DFT results

* ZrRhBi (F-43m), -2% biaxial strain in the (001) plane: PBEsol lowest q = 0 optical phonon frequency ν_opt (minus sign if imaginary) 154.6 cm-1, direction-averaged optical dielectric constant 18.60, directionally averaged long-wavelength refractive index 4.313
* Ba3Zr2PbO9 (P-3m1): MACE-MPA-0 (machine-learned potential) G_Hill 71.85 GPa, polycrystalline Young's modulus (Hill) 182.5 GPa, stiffness matrix element C11 225.9 GPa, stiffness matrix element C12 83.29 GPa, stiffness matrix element C13 87.96 GPa, stiffness matrix element C33 221.3 GPa
* Ba3 Fe2 O9 Pb1 (P-3m1, trigonal): r²SCAN (remark: not the ground state) DOS near EF (about ±0.4 eV) 0.113 states/eV per atom, spin polarization near the Fermi level 72.20 %, highest spin magnetic moment among all atomic sites 3.375 μ_B
* ScZrRuCo (P4mm), -1.2% biaxial strain in the (100) plane: HSE06 (remark: doubtful) Fermi velocity averaged over the Fermi surface 5.209 10⁵ m/s
* Cu3 Ga1 In2 O6 (C2/m, monoclinic): TPSSh calculated minimum vertical band gap 1.347 eV
* Li1 Na1 Se3 Zr1 (C2/m, monoclinic), +1.6% (001) biaxial strain, out-of-plane dimension fixed: PBEsol energy relative to the unstrained structure 3.553 meV/atom, average in-plane stress (tensile positive) 1.577 GPa
* Ag1 Cs1 F6 Hf1 (P312, trigonal): TPSSh calculated electronic band gap 4.7 eV
* MgZn3Te4 (Pm): vdW-DF3-opt1 calculated minimum vertical band gap 1.238 eV; vs lab value: MgZn3Te4 (alloy, F-43m): band gap = 2.4 eV (UV-vis-NIR transmittance)
* OsO2 (Pa-3): vdW-DF3-opt2 atomic volume 10 Å³ per atom; vs lab value: OsO2 (P42/mnm): volume = 10.75 Å³/atom (diffraction)
* cadmoselite (cadmium selenide): TASK calculated electronic band gap 2.0 eV; vs lab value: band gap = 1.74 eV (hexagonal)
* CuSnO3 (copper(II) stannate) (Pmma, orthorhombic): r²SCAN+D3(BJ) ρ 6.651 g cm⁻³, average nearest-neighbor distance 2.008 Å, unit cell dimension a 6.541 Å, unit cell dimension b 3.543 Å, mean interatomic distance between tin and its 4 nearest neighbouring atoms 2.059 Å
* Cd7 S2 Se2 Te3 (R3m, rhombohedral), at the lattice parameters of Hg7S2Se2Te3: r²SCAN (remark: without LO-TO splitting) highest optical phonon frequency at Γ 276 cm-1
* GdFe2 (Fd-3m): mTASK (remark: not the ground state) calculated electronic band gap 0.0 eV
* Ba2 Pt1 (R-3m, rhombohedral): LAK calculated electronic band gap 0.0 eV
* Cu1 Ni1 Rh1 Sn1 (F-43m, cubic), at the lattice parameters of RhNiCuGa: LDA (remark: doubtful) DOS near EF (about ±0.2 eV) 0.534 states/eV per atom, highest spin magnetic moment among all atomic sites 0.000 μ_B
* Ga1 N4 Sc2 Y1 (R3m, rhombohedral): optB88-vdW calculated minimum vertical band gap 1.509 eV
* Ag2 Ni1 Sn1 (P4/mmm, tetragonal), at the lattice parameters of Cu2NiSn: r²SCAN calculated electronic band gap 0.0 eV
* CoNi3Ga4Ge4 (I-42m), -3.6% uniaxial strain along [110], other dimensions held: PET-OMat-S (machine-learned potential) (remark: without LO-TO splitting) highest optical phonon frequency at Γ 274 cm-1
* Al3 Ni2 Ta1 (P4/mmm, tetragonal): PET-OMat-S (machine-learned potential) stiffness matrix element C44 118.7 GPa, VRH Poisson's ratio 0.295, longitudinal wave velocity of the polycrystalline aggregate 5.786 km s⁻¹, vt (polycrystal) 3.117 km s⁻¹, Debye temperature ΘD from the average sound velocity 434.4 K
* As1 In3 S4 Zn1 (P1, triclinic): r²SCAN+D4 atomic volume 25 Å³ per atom
* Ca1 Mg2 O4 Zn1 (Pmm2, orthorhombic): r²SCAN direction-averaged optical dielectric constant 3.663, directionally averaged long-wavelength refractive index 1.914
* AlB3N4 (P-4m2), -1.5% uniaxial strain along [110]: r²SCAN atomic volume 7 Å³ per atom
* TeO2 (tellurium dioxide) (Fdd2, orthorhombic), ε_biax = +2% in the (001) plane: r²SCAN static relative permittivity 20; vs lab value: unstrained TeO2 (paratellurite, P41212): static permittivity = 23.44 (single crystal, 300 K)
* I6 Sn1 Sr2 (C2/m, monoclinic), ε_biax = -1.5% in the (001) plane: PET-OMat-S+D3(BJ) (machine-learned potential) energy relative to the unstrained structure 1.399 meV/atom, average in-plane stress (tensile positive) -0.355 GPa